DFT results

DFT (PBEsol) gives rhombohedral Ni₃Be₄ [R-3, #148] an average volume per atom of 8.6 Å3/atom.
Measurements on Rb2NaBiF6 (Fm-3m) find a volume of 18.24 Å³/atom (diffraction). HSEsol gives cubic double perovskite Rb₂NaBiF₆ an average volume per atom of 17.9 Å3/atom.
DFT-LDA gives triclinic SrPb₂(PF₆)F₅ [P1, #1] an average volume per atom of 13.9 Å3/atom.
r2SCAN meta-GGA predicts that hexagonal NaAlSnO₄ [P-6, #174] has an average volume per atom of 10.5 Å3/atom.
r2SCAN meta-GGA predicts that monoclinic K₂Mn₃S₄ [Cm, #8] has an average volume per atom of 22.9 Å3/atom.
r2SCAN+U predicts that monoclinic Ag₂WTcO₆ [P2₁/c, #14] has an average volume per atom of 11.6 Å3/atom.
r2SCAN meta-GGA gives ZrBe2Si2 [I4/mmm] an average volume per atom of 13.5 Å3/atom.
r2SCAN+rVV10 gives Au3ScCl6 [R-3c] an average volume per atom of 23.7 Å3/atom.